Computed values

Within EAM (force field), TiCo₂Al₂ intermetallic (space group I4/mmm, No. 139) is found to have a Voigt–Reuss–Hill shear modulus of 34.45 GPa, a Hill Young's modulus EH of 92.65 GPa, an elastic stiffness constant C11 of 172.6 GPa, an elastic stiffness constant C12 of 70.19 GPa, an elastic stiffness constant C13 of 92.55 GPa and an elastic stiffness constant C33 of 93.65 GPa.

Within PET-OMAD-S (machine-learned potential), Ge₂Si (space group C2/m, No. 12) is found to have a Voigt–Reuss–Hill shear modulus of 43.51 GPa, a Hill Young's modulus EH of 108.4 GPa, a VRH Poisson's ratio of 0.245, an empirical Vickers hardness estimate of 6.570 GPa, a longitudinal acoustic velocity (polycrystalline average) of 5.402 km/s and a transverse wave speed cT in a polycrystalline solid of 3.138 km/s.

Within SevenNet-l3i5 (machine-learned potential), PtPdGe (platinum palladium germanide) (space group P6̄2m, No. 189) is found to have a Voigt–Reuss–Hill shear modulus of 21.59 GPa, a Hill Young's modulus EH of 61.93 GPa, an elastic stiffness constant C11 of 198.9 GPa, an elastic stiffness constant C12 of 151.4 GPa, an elastic stiffness constant C13 of 142.5 GPa and an elastic stiffness constant C33 of 165.1 GPa.

2H-copper indium oxide (space group P6₃/mmc, No. 194) was studied in vdW-DF2 (remark: doubtful), where its Voigt–Reuss–Hill shear modulus equals 33.40 GPa, its Hill Young's modulus EH equals 90.14 GPa, its elastic stiffness constant C11 equals 144.4 GPa, its elastic stiffness constant C12 equals 57.76 GPa, its elastic stiffness constant C13 equals 69.73 GPa and its elastic stiffness constant C33 equals 245.5 GPa.

elemental silicon was studied in PBEsol, where its Voigt–Reuss–Hill shear modulus equals 61.59 GPa, its Hill Young's modulus EH equals 151.6 GPa, its energy relative to the Cmcm phase equals -93.40 meV per atom, its VRH Poisson's ratio equals 0.231 and its empirical Vickers hardness estimate equals 9.301 GPa. As measured, it has a shear modulus of 66.5 GPa, a Young's modulus of 169 GPa (along cantilever length), a Poisson's ratio of 0.22 (polycrystal, polysilicon) and a microindentation hardness of 1150 kgf/mm², or 11.28 GPa.

Within SevenNet-l3i5+D3(BJ) (machine-learned potential), BaGaBO₃H₂ (space group P6₃/m, No. 176) is found to have a Voigt–Reuss–Hill shear modulus of 23.84 GPa, a Hill Young's modulus EH of 64.47 GPa, an elastic stiffness constant C11 of 105.0 GPa, an elastic stiffness constant C12 of 68.99 GPa, an elastic stiffness constant C13 of 52.95 GPa and an elastic stiffness constant C33 of 97.30 GPa.

Ga₅P₃As₂ (space group R3m, No. 160) was studied in GFN1-xTB (tight binding), where its Voigt–Reuss–Hill shear modulus equals 35.49 GPa, its Hill Young's modulus EH equals 89.82 GPa, its elastic stiffness constant C11 equals 116.7 GPa, its elastic stiffness constant C12 equals 41.51 GPa, its elastic stiffness constant C13 equals 33.51 GPa and its elastic stiffness constant C33 equals 124.1 GPa.

Within MACE-MPA-0 (machine-learned potential), Ti₂ZrMoC₄ (titanium zirconium molybdenum carbide) (space group C2/m, No. 12) is found to have a Voigt–Reuss–Hill shear modulus of 179.4 GPa, a Hill Young's modulus EH of 442.9 GPa, a VRH Poisson's ratio of 0.234, a longitudinal acoustic velocity (polycrystalline average) of 9.082 km/s, a transverse wave speed cT in a polycrystalline solid of 5.350 km/s and a Debye temperature from elastic wave velocities of 794.7 K.

LiSb (lithium antimonide) (space group P4/mmm, No. 123) was studied in PET-MAD-S 1.6 (machine-learned potential), where its Voigt–Reuss–Hill shear modulus equals 14.74 GPa, its Hill Young's modulus EH equals 39.52 GPa, its elastic stiffness constant C11 equals 103.0 GPa, its elastic stiffness constant C12 equals 26.07 GPa, its elastic stiffness constant C13 equals 17.26 GPa and its elastic stiffness constant C33 equals 60.06 GPa.

Sn₂GeSi₅ (space group P3m1, No. 156) was studied in PET-MAD-S 1.6 (machine-learned potential), where its Voigt–Reuss–Hill shear modulus equals 35.27 GPa, its Hill Young's modulus EH equals 90.28 GPa, its elastic stiffness constant C11 equals 111.7 GPa, its elastic stiffness constant C12 equals 44.82 GPa, its elastic stiffness constant C13 equals 39.48 GPa and its elastic stiffness constant C33 equals 146.8 GPa.

PbGeC₂ (space group P3m1, No. 156) (in the PbSiC₂ lattice) was studied in PBEsol, where its Voigt–Reuss–Hill shear modulus equals 92.43 GPa, its Hill Young's modulus EH equals 235.5 GPa, its elastic stiffness constant C11 equals 305.1 GPa, its elastic stiffness constant C12 equals 110.3 GPa and its elastic stiffness constant C13 equals 88.23 GPa.

Ti4Pd7Ge6 (space group Im-3m) was studied in PET-OMat-S (machine-learned potential), where its Voigt–Reuss–Hill shear modulus equals 38.89 GPa, its Hill Young's modulus EH equals 106.8 GPa, its elastic stiffness constant C11 equals 188.6 GPa, its elastic stiffness constant C12 equals 115.0 GPa, its elastic stiffness constant C44 equals 40.33 GPa and its VRH Poisson's ratio equals 0.372.

Within PBEsol, InGaSb₂ (indium gallium antimonide) (space group P3m1, No. 156) is found to have a Voigt–Reuss–Hill shear modulus of 23.47 GPa, a Hill Young's modulus EH of 60.16 GPa, an elastic stiffness constant C11 of 78.45 GPa, an elastic stiffness constant C12 of 32.10 GPa, an elastic stiffness constant C13 of 23.85 GPa and an elastic stiffness constant C33 of 97.28 GPa.

Within PET-OMat-S (machine-learned potential), Sc5In2N7 (space group R-3m) is found to have a Voigt–Reuss–Hill shear modulus of 125.1 GPa, a Hill Young's modulus EH of 306.4 GPa, an elastic stiffness constant C11 of 370.7 GPa, an elastic stiffness constant C12 of 100.2 GPa, an elastic stiffness constant C13 of 88.16 GPa and an elastic stiffness constant C33 of 376.1 GPa.

Within MACE-MPA-0 (machine-learned potential), SrAg₄CaO₄ (strontium silver calcium oxide) (space group C2, No. 5) is found to have a Voigt–Reuss–Hill shear modulus of 7.96 GPa, a Hill Young's modulus EH of 22.15 GPa, a VRH Poisson's ratio of 0.392, a longitudinal acoustic velocity (polycrystalline average) of 2.824 km/s, a transverse wave speed cT in a polycrystalline solid of 1.191 km/s and a Debye temperature from elastic wave velocities of 151.8 K.

Ti₄CN₂ (space group I4/mmm, No. 139) was studied in SevenNet-0 (machine-learned potential), where its Voigt–Reuss–Hill shear modulus equals 161.6 GPa, its Hill Young's modulus EH equals 402.1 GPa, its elastic stiffness constant C11 equals 573.7 GPa, its elastic stiffness constant C12 equals 118.8 GPa, its elastic stiffness constant C13 equals 117.1 GPa and its elastic stiffness constant C33 equals 510.9 GPa.

Within EAM (force field), L12 AuAg3 (space group Pm-3m) is found to have a Voigt–Reuss–Hill shear modulus of 34.29 GPa, a Hill Young's modulus EH of 93.41 GPa, an elastic stiffness constant C11 of 137.2 GPa, an elastic stiffness constant C12 of 100.6 GPa, an elastic stiffness constant C44 of 52.18 GPa and a VRH Poisson's ratio of 0.362.

Within PET-OMAD-S (machine-learned potential), Ag₂I₃ (silver iodide) (space group R3̄c, No. 167) is found to have a Voigt–Reuss–Hill shear modulus of 5.33 GPa, a Hill Young's modulus EH of 15.23 GPa, an elastic stiffness constant C11 of 46.04 GPa, an elastic stiffness constant C12 of 30.69 GPa, an elastic stiffness constant C13 of 28.33 GPa and an elastic stiffness constant C33 of 51.61 GPa.

hexagonal-diamond germanium was studied in PET-OMat-S (machine-learned potential), where its Voigt–Reuss–Hill shear modulus equals 40.58 GPa, its Hill Young's modulus EH equals 96.59 GPa, its energy relative to the Cmcm phase equals -70.07 meV per atom, its VRH Poisson's ratio equals 0.190, its empirical Vickers hardness estimate equals 6.127 GPa and its longitudinal acoustic velocity (polycrystalline average) equals 4.591 km/s. Measurements on Ge (Fd-3m) find a shear modulus of 56.4 GPa (isotropic-solid value), a Young's modulus of 130.3 GPa (298 K, quasi-isotropic), a Poisson's ratio of 0.207 (isotropic average of measured elastic constants) and a longitudinal speed of sound of 5.5 km/s (single crystal). Measurements on Ge (diamond, Fd-3m) find a Knoop hardness of 780 kgf/mm² (300 K).

Within PET-OMat-S (machine-learned potential), Ga2Al2N3Sb (space group P3m1) is found to have a Voigt–Reuss–Hill shear modulus of 41.40 GPa, a Hill Young's modulus EH of 108.8 GPa, an elastic stiffness constant C11 of 216.5 GPa, an elastic stiffness constant C12 of 87.28 GPa, an elastic stiffness constant C13 of 29.44 GPa and an elastic stiffness constant C33 of 173.6 GPa.

Within SevenNet-0 (machine-learned potential), Ti₄CrFe₂Pt intermetallic (space group R3m, No. 160) is found to have a Voigt–Reuss–Hill shear modulus of 28.56 GPa, a Hill Young's modulus EH of 81.67 GPa, an elastic stiffness constant C11 of 242.7 GPa, an elastic stiffness constant C12 of 186.6 GPa, an elastic stiffness constant C13 of 173.8 GPa and an elastic stiffness constant C33 of 207.0 GPa.

Ga4TeSe3 (space group P-3m1) (P-3m1 order with 17% unlike pairs) was studied in PET-OMAD-S+D3(BJ) (machine-learned potential), where its Voigt–Reuss–Hill shear modulus equals 21.56 GPa, its Hill Young's modulus EH equals 54.41 GPa, its elastic stiffness constant C11 equals 88.61 GPa, its elastic stiffness constant C12 equals 26.69 GPa, its elastic stiffness constant C13 equals 15.04 GPa and its elastic stiffness constant C33 equals 60.82 GPa.

TiRuTe (titanium ruthenium telluride) (space group F4̄3m, No. 216) (in the TiFeTe lattice) was studied in PBEsol, where its Voigt–Reuss–Hill shear modulus equals 71.52 GPa, its Hill Young's modulus EH equals 197.7 GPa, its elastic stiffness constant C11 equals 375.2 GPa, its elastic stiffness constant C12 equals 230.7 GPa and its elastic stiffness constant C44 equals 71.05 GPa.

SiGe (space group P63mc) (on the lattice of SiSn) was studied in MACE-MPA-0 (machine-learned potential), where its Voigt–Reuss–Hill shear modulus equals 28.28 GPa, its Hill Young's modulus EH equals 62.23 GPa, its elastic stiffness constant C11 equals 61.42 GPa, its elastic stiffness constant C12 equals 7.71 GPa, its elastic stiffness constant C13 equals 4.41 GPa and its elastic stiffness constant C33 equals 78.55 GPa.

cubic PbTiO3 (space group Pm-3m) was studied in PBE, where its Voigt–Reuss–Hill shear modulus equals 92.89 GPa, its Hill Young's modulus EH equals 236.7 GPa, its elastic stiffness constant C11 equals 284.1 GPa, its elastic stiffness constant C12 equals 120.0 GPa and its elastic stiffness constant C44 equals 100.9 GPa. In experiments on it, the C11 is 234 GPa (cubic paraelectric, 783 K) and the C44 is 62 GPa (cubic paraelectric, 783 K). In experiments on PbTiO3 (P4mm), the Young's modulus is 81 GPa (298 K).

cubic zirconium(IV) oxide (space group Fm3̄m, No. 225) was studied in vdW-DF-cx, where its Voigt–Reuss–Hill shear modulus equals 112.0 GPa, its Hill Young's modulus EH equals 293.3 GPa, its elastic stiffness constant C11 equals 547.2 GPa, its elastic stiffness constant C12 equals 110.3 GPa and its elastic stiffness constant C44 equals 69.15 GPa. In the lab, it shows a Young's modulus of 200 GPa (cubic, ceramic, 293 K), a C11 of 410 GPa (cubic, single crystal), a C12 of 110 GPa (cubic, single crystal) and a C44 of 60 GPa (cubic, single crystal, Y2O3-stabilised, 4-20 wt% Y2O3). In the lab, ZrO2 (monoclinic, P21/c) shows a shear modulus of 96.3 GPa (polycrystal, 298 K).

Al₂PAs (space group Cm, No. 8) was studied in GFN1-xTB (tight binding), where its Voigt–Reuss–Hill shear modulus equals 33.66 GPa, its Hill Young's modulus EH equals 86.79 GPa, its VRH Poisson's ratio equals 0.289, its empirical Vickers hardness estimate equals 5.082 GPa, its longitudinal acoustic velocity (polycrystalline average) equals 6.058 km/s and its transverse wave speed cT in a polycrystalline solid equals 3.298 km/s.

Cu2InGaO4 (space group P-3m1) was studied in SevenNet-0 (machine-learned potential), where its Voigt–Reuss–Hill shear modulus equals 31.35 GPa, its Hill Young's modulus EH equals 87.43 GPa, its elastic stiffness constant C11 equals 165.8 GPa, its elastic stiffness constant C12 equals 93.89 GPa, its elastic stiffness constant C13 equals 107.7 GPa and its elastic stiffness constant C33 equals 380.6 GPa.

AlIn₂N₃ (aluminum indium nitride) (space group P3̄m1, No. 164) was studied in PET-OMAD-S (machine-learned potential), where its Voigt–Reuss–Hill shear modulus equals 114.8 GPa, its Hill Young's modulus EH equals 286.2 GPa, its elastic stiffness constant C11 equals 349.4 GPa, its elastic stiffness constant C12 equals 132.0 GPa, its elastic stiffness constant C13 equals 80.68 GPa and its elastic stiffness constant C33 equals 411.2 GPa.

Within LDA, 2H-stannic sulfide is found to have a Voigt–Reuss–Hill shear modulus of 26.64 GPa, a Hill Young's modulus EH of 66.61 GPa, an elastic stiffness constant C11 of 133.6 GPa, an elastic stiffness constant C12 of 36.90 GPa and an elastic stiffness constant C13 of 23.71 GPa.

CdHgZnSe₃ (cadmium mercury zinc selenide) (space group P3m1, No. 156) was studied in PBEsol (remark: doubtful), where its Voigt–Reuss–Hill shear modulus equals 16.47 GPa, its Hill Young's modulus EH equals 44.91 GPa, its elastic stiffness constant C11 equals 78.11 GPa, its elastic stiffness constant C12 equals 43.74 GPa, its elastic stiffness constant C13 equals 38.92 GPa and its elastic stiffness constant C33 equals 94.41 GPa.

Within PET-OMat-S (machine-learned potential), CuPt-ordered AlGaAs₂ is found to have a Voigt–Reuss–Hill shear modulus of 39.73 GPa and a Hill Young's modulus EH of 98.49 GPa.